DFT results

According to evGW0, ScOF (space group Pca2$_1$) has a theoretical energy band gap of 7.95 eV. At the r2SCAN+rVV10 level, LiTcO$_2$F$_4$ (space group P$\bar{4}$2$_1$m) shows a magnetic moment per atom of 0.00 μ_B/atom. According to DFT-HSE06, ilmenite-type ZnGeO$_3$ has an E$_f$ of -1.64 eV/atom. At the DFT-HSE06 level, PbCu$_2$GeS$_4$ (space group P3$_1$21) shows a theoretical minimum direct band gap of 2.41 eV. Experimentally, PbCu2GeS4 (P31) has a smallest direct gap of 1.78 eV (powder, diffuse reflectance). According to DFT-r2SCAN, a (111)-oriented Y$_2$NiCu surface (space group Fm$\bar{3}$m) (without spin polarization) has a γ$_{surf}$ of 1.26 J/m2. At the a learned potential, harmonic, on a structure that the potential relaxed and DFT didn't level, AlSnTaO$_6$ (space group P4$_2$nm) shows a MLIP-predicted lowest ω$_{opt}$(Γ) (< 0 if imaginary) of 80 cm⁻¹, a highest Γ-point phonon frequency without LO-TO splitting (machine-learning potential) of 863 cm⁻¹, a lowest phonon frequency at cell-doubling wavevectors from a machine-learning potential (negative if imaginary) of 61 cm⁻¹, a wavenumber of the largest imaginary mode from a machine-learned force field (written as negative, 0 if absent) of 0 cm⁻¹, a maximum phonon frequency (machine-learning potential) of 866 cm⁻¹ and an average phonon frequency from a machine-learning interatomic potential of 417 cm⁻¹. At the DFT-HSE06 level, HfSnS$_3$ (space group Pnma) shows a theoretical energy band gap of 1.67 eV. According to DFT-r2SCAN, a (01$\bar{1}$2)-oriented Th$_3$CN$_2$ surface (space group P$\bar{3}$m1) has a γ$_{surf}$ of 1.08 J/m2. At the DFT-r2SCAN level, RbAlP$_2$O$_6$F$_2$ (space group P$\bar{3}$m1) shows a mass per unit volume of 3.01 g/cm^3, an energy above the convex hull of competing phases of -4 meV atom⁻¹ and an atomization energy per atom of 5.31 eV/atom. According to DFT-r2SCAN, IrB3S3 (space group Cm) has a bulk modulus K of 165 GPa. At the r2SCAN+rVV10 level, the (001) surface of KPd2TlAl (space group I4/mmm) shows a work function of 2.08 eV. At the r2SCAN+rVV10 level, a (0001)-oriented CsAs$_4$O$_6$Cl surface (space group P6/mmm) shows a semi-local DFT ionization potential (IP) of 6.71 eV and a semi-local DFT electron affinity (EA) of 2.65 eV. According to DFT-r2SCAN, Na$_3$PO$_4$ (space group P$\bar{4}$3n) has a mass per unit volume of 2.66 g/cm^3, an energy above the convex hull of competing phases of 46 meV atom⁻¹ and an atomization energy per atom of 4.57 eV/atom. In the lab, Na3PO4 (P-421c) shows a cohesive energy of 3550.7 kJ/mol (enthalpy of atomisation at 298 K). At the DFT-r2SCAN level, Mn$_2$Co$_2$NiSb$_2$ (space group P$\bar{4}$m2) shows a cell volume per atom of 15.0 A^3/atom. According to DFT-r2SCAN, PuAl$_4$ (space group Imma) has a max. atomic moment of 4.97 Bohr magnetons, a J$_s$ of 0.00 T, an abs(P(E$_F$)) of 0.0 % and an energy gain of the FM state over the most stable alternative spin configuration of -95 meV per magnetic atom. At the DFT-r2SCAN level, In4TiGe3O14 (space group R-3m) shows a hydrogenic acceptor binding energy of 34.70 meV, an a$_B$* of a hydrogen-like acceptor of 4.5 Å, a hydrogenic donor binding energy of 2.65 meV, an effective Bohr radius of a hydrogenic donor of 61.0 Å and a static permittivity ε$_s$ in the screened Coulomb potential of a point charge of 45.5. According to PET-MAD, the (010) surface of NdMg2Ni (space group Cmcm) has an E$_{ads}$(N$_2$, molecular) (MLIP energies and geometries) of -1.59 eV. According to DFT-r2SCAN, Li$_3$ZnGaS$_4$ (space group Pc) has a mass per unit volume of 2.89 g/cm^3, an energy above the convex hull of competing phases of 44 meV atom⁻¹ and an atomization energy per atom of 3.53 eV/atom. According to VASP (PBEsol, Makov-Payne), a fourfold-coordinated vacancy in HfO$_2$ at Δμ(O) = −3 eV has a thermal depth of the first trapped electron of 1.83 eV, a first-electron relaxation energy of 1.11 eV, a defect correlation energy U of 0.350 eV and a binding energy E$_b$ of 0.000 eV. At the r2SCAN+rVV10 level, NiAs-type PtSb (space group P63/mmc) shows a magnetic moment per atom of 0.00 μ_B/atom. According to DFT-r2SCAN, Pt$_3$Ga$_2$Al$_4$ (space group P$\bar{3}$m1) has a cell volume per atom of 17.2 A^3/atom. According to DFT-r2SCAN, RbAcTiO$_4$ (space group P2$_1$/c) has a mass per unit volume of 6.00 g/cm^3, an energy above the convex hull of competing phases of 8 meV atom⁻¹ and an atomization energy per atom of 6.13 eV/atom. At the VASP (LDA) level, In knocked out of InAs at −1.5% strain shows a TDE of 8.96 eV, an activation energy E$_a$ for return to the lattice site of 0.558 eV and a ΔV$_{rel}$ of the defect pair of -16.9 Å^3. According to PET-MAD, a (001)-oriented ReMn$_2$Rh$_3$ surface (space group P4/mmm) has an E$_{TS}$ for N$_2$ dissociation (relaxed and evaluated with an ML potential) of -2.31 eV, an E$_{ads}$(N$_2$, molecular) (MLIP energies and geometries) of -2.74 eV and a co-adsorption energy of neighbouring N$_2$ fragments from a machine-learning interatomic potential at its own optimised geometries of -3.27 eV.